Calculated properties

compound, space group, case, theory, result, measured
orthorhombic NbZrV2Si4, "Pmm2, No. 25", -, DFT-PBE, density of states within about 0.2 eV of the Fermi level 0.695 states/eV per atom, -
bcc chromium, -, -, DFT-PBEsol, density of states within about 0.2 eV of the Fermi level 0.687 states/eV per atom; mean Fermi velocity 5.375 10⁵ m/s; shear modulus (Hill average) 144.3 GPa; Young's modulus (Hill average) 370.3 GPa; elastic constant C11 550.8 GPa; elastic constant C12 151.6 GPa, "shear modulus = 115 GPa (bcc, polycrystal), Young's modulus = 280 GPa (bulk), C11 = 350 GPa (single crystal, 300 K), C12 = 67.8 GPa (bcc, single crystal, 298 K, adiabatic)"
orthorhombic HfTa2W2C5, "Imm2, No. 44", "ε_[010] = -1.2%, uniaxial", DFT-r2SCAN, "density of states within about 0.2 eV of the Fermi level 0.378 states/eV per atom; energy relative to the unstrained cell 3.050 meV/atom; uniaxial stress, positive in tension -7.738 GPa", -
Nb2CAs MAX phase, -, -, LDA (VWN), density of states within about 0.2 eV of the Fermi level 0.355 states/eV per atom, -